Calculated properties

Bi2SbS2 (space group C2/m); PBEsol; volume per atom: 26.8 Å3/atom
PdCo2Pt5Ni2 (space group P2/m); optB86b-vdW; magnetization M: 0.69 Bohr magnetons per atom
InAlAs2 (space group P3m1), (11-20) biaxial strain, ε = -2%; HSE06 (remark: without LO-TO splitting); highest Γ-point phonon frequency: 365 cm-1
AgIn8Bi2 (space group C2/m), (100) biaxial strain, ε = -1.2%; PBEsol; volume per atom: 25.7 Å3/atom
VSnS2Se2 (space group Pm), (100) plane strained biaxially by +4.5%, remaining dimensions unchanged; LDA; N(E) within ~0.2 eV of EF: 0.552 states/eV per atom; spin polarization ratio near the Fermi energy: 7.87 %; max. atomic spin moment ms: 0.429 μ_B
CsCuF6 (space group R-3), (10-10) biaxial strain, ε = +1%; PBEsol; calculated direct gap Eg,dir: 0.732 eV
Cu3GeO4 (space group I-42m); r2SCAN+rVV10; formation energy from the elements: -0.96 eV atom⁻¹
SrCaPt4Sb4 (space group P4mm), (001) biaxial strain, ε = +3%; OFR2 (remark: doubtful); N(E) within ~0.2 eV of EF: 0.521 states/eV per atom; energy difference ΔE with respect to the unstrained lattice: 10.04 meV/atom
HfZr2CoNi2Al3 (space group Amm2), (001) biaxial strain, ε = -1%; PBEsol+DMFT; calculated energy gap: 0.00 eV
Sc4P3S (space group Cmmm), -0.8% biaxial strain in the (100) plane; PBEsol; N(E) within ~0.2 eV of EF: 0.210 states/eV per atom; energy difference ΔE with respect to the unstrained lattice: 1.668 meV/atom; ⟨σ∥⟩ (tension positive): -1.805 GPa
Ba2Hg2AsSbF2 (space group P4mm); PET-MAD-S 1.6 (machine-learned potential); formation energy from the elements: -1.89 eV atom⁻¹
LaYGeN2O2 (space group P3m1); HSE06; calculated direct gap Eg,dir: 2.768 eV
SrCu4Ge3 (space group P4/mmm); LAK; N(E) within ~0.2 eV of EF: 0.384 states/eV per atom
Y2Ni2CGe2 (space group C2/m), at 8 gigapascals; r²SCAN; N(E) within ~0.2 eV of EF: 0.615 states/eV per atom
Y3Ni4As4 (space group Immm); HSE06; N(E) within ~0.4 eV of EF: 0.327 states/eV per atom
1T-palladium diselenide (space group P-3m1); LDA; N(E) within ~0.2 eV of EF: 0.408 states/eV per atom; mean magnitude of the group velocity on the Fermi surface: 5.793 10⁵ m/s
Fe5Cu2Ni (space group R-3m); PBEsol+DMFT; calculated energy gap: 0.00 eV
La2TaNbO8 (space group P2); PBEsol; formation energy from the elements: -3.30 eV atom⁻¹
CaPbF6 (calcium hexafluoroplumbate) (space group R-3); PBEsol (remark: doubtful: the cell is unstable against strain in DFT); C11: 49.57 GPa; C12: 65.51 GPa; C13: 28.44 GPa; C33: 106.0 GPa; C44: -21.07 GPa
CrNi6Sb (space group P4/mmm), -1.6% [110] uniaxial strain; PBEsol; lattice constant a: 3.574 Å; c lattice constant: 7.203 Å; crystal density: 9.494 g cm⁻³; mean distance to the closest neighbouring atom: 2.470 Å; minimum first-shell coordination distance d_min of Sb: 2.505 Å; maximum distance from Sb to its first-shell neighbors: 2.617 Å
C28H26Si2 (space group P-1); M08-SO; calculated direct gap Eg,dir: 3.857 eV
C6H8N2O2 (space group P2_1/c); rVV10 (remark: without LO-TO splitting); highest Γ-point phonon frequency: 3104 cm-1
C6H10Cl4N4Pt (space group P-1), at 1.5 GPa; HSE06+D3; lattice constant a: 6.900 Å; unit-cell edge length b: 6.875 Å; c lattice constant: 7.101 Å; crystal density: 2.714 g cm⁻³; mean distance to the closest neighbouring atom: 1.270 Å; minimum first-shell coordination distance d_min of Cl: 2.060 Å; vs lab value: C6H10Cl4N4Pt (P-1): a = 7.022 Å (293 K, powder X-ray diffraction, on the paper's own axes)
wurtzite indium antimonide, applied [11-20]–[0001] shear of +2.25%; r²SCAN; energy difference ΔE with respect to the unstrained lattice: 0.929 meV/atom; stress in shear: 0.384 GPa
PbZrO3 (lead zirconate) (space group R-3); PBEsol; C33: 16.69 GPa; C44: 21.20 GPa; Poisson's ratio (Hill): 0.261; speed of sound (longitudinal, polycrystalline): 3.251 km s⁻¹; aggregate shear-wave velocity VS: 1.849 km s⁻¹; Debye temperature derived from elastic moduli: 241.3 K
ZrAgSn (space group P-62m); LDA+SOC (remark: doubtful); N(E) within ~0.2 eV of EF: 0.614 states/eV per atom
Pb4GeS2Se3 (space group R-3m); r2SCAN+SOC; formation energy from the elements: -0.47 eV atom⁻¹
Cu2InAlS2Se2 (space group P1), at 1.5 gigapascals; SCAN0; calculated direct gap Eg,dir: 2.715 eV
Bi2Ir2O7 (space group Fd-3m), +0.8% uniaxial strain along [111]; PBEsol; volume per atom: 12.5 Å3/atom
Fe5Si (space group P4/mmm); r2SCAN+rVV10; volume per atom: 11.4 Å3/atom
Cr2Se3 (chromium(III) selenide) (space group P-31c); HSE06; magnetization M: 1.20 Bohr magnetons per atom
Sr3SnF2 (space group Cmcm), at 1 gigapascals; PBEsol; strong optical absorption onset E_onset at 10 μm⁻¹: 1.323 eV; reflectance (589 nm): 43.91 %; 589 nm refractive index: 3.327; imaginary part of the refractive index at 589 nm: 2.237; 193 nm refractive index: 0.850; imaginary part of the refractive index at 193 nm: 0.999